{"compound": "ordered GeS₀.₇₅Te₀.₂₅", "space_group": "R3̄m", "method": "PET-OMAD-S (machine-learned potential)", "atomic volume [Å3/atom]": 20.6}
{"compound": "bcc Co", "method": "PBE", "remark": "doubtful: the cell is unstable against strain in DFT", "C11 [GPa]": 194.3, "C12 [GPa]": 214.8, "C44 [GPa]": 139.2}
{"compound": "Pb₃S₄SeSn₂", "space_group": "Cm", "method": "MACE-MPA-0 (machine-learned potential)", "formation energy from the elements [eV/atom]": -0.49}
{"compound": "gamma-O₂Te", "system": "+2% isotropic strain within the (100) plane", "method": "PBE0@PBE", "calculated direct gap Eg,dir [eV]": 5.082, "experimental value": "unstrained O2Te (alpha-O2Te (paratellurite), P41212): smallest direct gap 3.79 eV (powder, diffuse reflectance spectroscopy)"}
{"compound": "Al₂As₃In", "space_group": "P3m1", "system": "under uniaxial strain of +2.4% in the [0001] direction, other dimensions fixed", "method": "SevenNet-l3i5 (machine-learned potential)", "remark": "without LO-TO splitting", "maximum zone-center phonon frequency (no LO-TO splitting) [1/cm]": 328}
{"compound": "AlAs₂Ga₂Sb", "space_group": "P3m1", "method": "MACE-MPA-0 (machine-learned potential)", "atomic volume [Å3/atom]": 25.8}
{"compound": "wurtzite GaN", "space_group": "P6₃mc", "system": "at a pressure of 2.5 GPa", "method": "PBE", "remark": "without LO-TO splitting", "maximum zone-center phonon frequency (no LO-TO splitting) [1/cm]": 666, "experimental value": "GaN (P63mc) at ambient pressure: highest zone-centre phonon 692 cm⁻¹ (300 K, inelastic x-ray scattering)"}
{"compound": "ordered Ge₀.₅Sn₀.₅Se₂", "system": "isolated sheet", "method": "revPBE", "EA [eV]": 5.31}
{"compound": "Li2NbBiO6", "space_group": "R3", "method": "PET-OMAD-S+D3(BJ) (machine-learned potential)", "lowest q = 0 optical phonon frequency ν_opt (minus sign if imaginary) [1/cm]": 132.3}
{"compound": "F₆LuY", "space_group": "P2/m", "method": "PBEsol", "remark": "without LO-TO splitting", "maximum zone-center phonon frequency (no LO-TO splitting) [1/cm]": 462}
{"compound": "Sr2TiSnO6", "space_group": "Fm-3m", "system": "-0.5% biaxial strain in the (110) plane", "method": "rigid-ion Morse (force field)", "strain energy [meV atom⁻¹]": 0.655, "avg. in-plane stress (+ = tension) [GPa]": -1.662}
{"compound": "CoIr₃Ni₂Si₃", "space_group": "P3m1", "method": "r2SCAN", "remark": "doubtful: it includes the strain energy of another functional's geometry", "formation energy from the elements [eV/atom]": -0.14}
{"compound": "HgMgSeTe", "space_group": "P4/mmm", "method": "PET-OMat-S (machine-learned potential)", "B0 [GPa]": 51}
{"compound": "CdHg₃S₂Te₂", "space_group": "Cmm2", "method": "r2SCAN", "theoretical density [g/cm^3]": 7.027, "nearest-neighbor distance averaged over all atoms [Å]": 2.646, "unit-cell edge length a [Å]": 8.859, "lattice constant b [Å]": 8.861, "cell length c [Å]": 6.222, "⟨d⟩ from the Hg site to its 4 NNs [Å]": 2.716}
{"compound": "La2MoSbSe2", "space_group": "P-4m2", "system": "at 3 GPa", "method": "PBE", "atomic volume [Å3/atom]": 25.5}
{"compound": "BCIn₂W₂", "space_group": "Amm2", "method": "PBEsol", "theoretical density [g/cm^3]": 11.82, "nearest-neighbor distance averaged over all atoms [Å]": 2.334, "unit-cell edge length a [Å]": 2.988, "lattice constant b [Å]": 3.015, "cell length c [Å]": 19.35, "mean radius of the first coordination shell around the indium site [Å]": 2.941}
{"compound": "rock-salt BiGd", "system": "+0.8% isotropic strain within the (111) plane", "method": "r²SCAN+D4", "net magnetic moment μ [μ_B/atom]": 3.50}
{"compound": "Ge₃Si₂Sn", "space_group": "Imm2", "method": "SevenNet-0 (machine-learned potential)", "formation energy from the elements [eV/atom]": 0.02}
{"compound": "rock-salt TiN", "space_group": "Fm-3m", "system": "+1.5% biaxial strain in the (001) plane", "method": "revTPSS", "atomic volume [Å3/atom]": 9.8, "experimental value": "unstrained TiN (Fm-3m): volume 9.49 Å³/atom (diffraction)"}
{"compound": "CdZnAsI", "space_group": "R3m", "method": "PET-MAD-S 1.6+D3(BJ) (machine-learned potential)", "remark": "without LO-TO splitting", "maximum zone-center phonon frequency (no LO-TO splitting) [1/cm]": 268}
{"compound": "rock-salt VC", "space_group": "Fm-3m", "method": "PBEsol", "atomic volume [Å3/atom]": 8.7, "experimental value": "volume 9.14 Å³/atom (diffraction)"}
{"compound": "orthorhombic N₂SiZn", "system": "ε_[100] = +1%, uniaxial", "method": "r²SCAN+rVV10", "harmonic mean of the directional hole effective masses [m₀]": 1.146}
{"compound": "O₄SiTi", "space_group": "P321", "method": "PBE", "effective mass of electrons [m₀]": 2.02}
{"compound": "CHf₃N₃V", "space_group": "I4mm", "system": "+1% biaxial strain parallel to (001), zero out-of-plane strain", "method": "PBE", "remark": "doubtful", "calculated energy gap [eV]": 0.00}